| crystal | space group | system | theory | remark | average volume per atom [Å³ per atom] | experiment |
|---|---|---|---|---|---|---|
| SrCaPt2Cd | Imm2 | - | PET-MAD-S 1.6 (machine-learned potential) | - | 23.6 | - |
| LiGeNO | Pmmn | - | r2SCAN | - | 8.7 | - |
| RhAg4 | I4/m | uniaxially strained by -1.2% along [001] | MS0 | - | 16.1 | - |
| Ca2IrNi | R3m | - | rVV10 | - | 26.9 | - |
| CuS2 | Pnnm | - | HSE06 | - | 16.6 | CuS2 (P21): volume 15.50 Å³/atom (293 K, diffraction) |
| CuPd | P-6m2 | - | LDA | - | 12.7 | CuPd (Pm-3m): volume 13.34 Å³/atom (diffraction) |
| CsErS2 | R-3m | - | HSE06 | - | 28.7 | - |
| Rb2AuI | Fm-3m | - | rSCAN | - | 39.4 | - |
| Ag2HgCl2Br2 | C2 | - | GFN1-xTB (tight binding) | doubtful: it relaxed to a cell whose proportions differ from the given one's by over 8% | 32.3 | - |
| BaGeAs | P-6m2 | - | HSE06 | - | 29.1 | - |
| Ba2SrSnSe3S | Pm | - | PBEsol | - | 30.9 | - |
| CdHgS2 | P-4m2 | - | PBEsol | - | 25.2 | - |
| WRu2Zn | Fm-3m | under 10 GPa | HSE06 | - | 13.5 | - |
| LuGaAl2O6 | R3m | - | PBEsol | - | 10.5 | - |
| RbYSSe | R3m | - | r2SCAN | - | 29.0 | - |
| BaCaSr4In2O2 | I4/mmm | - | MACE-MPA-0 (machine-learned potential) | - | 28.7 | - |
| Sn2S3Se | Imm2 | - | r2SCAN | - | 24.6 | - |
| BeCdSn2As4 | I-4 | - | r2SCAN | - | 25.2 | - |
| MnAl2S2Se2 | P1 | - | HSE06 | - | 23.8 | - |
| Ba2Mg | I4/mmm | - | r2SCAN | - | 50.6 | - |
| PtCu3 | Pm-3m | +2.4% biaxial strain in the (001) plane | r²SCAN-L | - | 13.0 | - |
| NiCu4 | I4/m | +1.2% biaxial strain parallel to (001) | EAM (force field) | - | 11.8 | - |
| rock-salt SnTe | Fm-3m | uniaxially strained by -2.25% along [001] | r2SCAN | - | 31.4 | unstrained SnTe (Fm-3m): volume 31.11 Å³/atom (diffraction) |
| SnZrCl6 | R-3 | - | LDA | - | 25.3 | - |
| MgCdIn | F-43m | - | PBEsol | - | 24.5 | - |
| LaTi2Ir3 | P4/mmm | - | r2SCAN | - | 17.2 | - |
| V6PdSi | Pm-3 | - | PET-OMAD-S (machine-learned potential) | - | 12.9 | - |
| CaPt2GaSi | I4mm | - | r2SCAN | - | 17.9 | - |
| Y2C electride | - | +1.6% biaxial strain parallel to (0001) | BEEF-vdW | - | 23.5 | unstrained Y2C (R-3m): volume 22.71 Å³/atom (diffraction) |
| MgAgAsO4 | Cmcm | - | PET-OMat-S (machine-learned potential) | - | 12.6 | - |
| HfPt6Ga | P4/mmm | - | PBEsol | - | 15.3 | - |
| AlB7N8 | P3m1 | - | GFN1-xTB (tight binding) | - | 6.5 | - |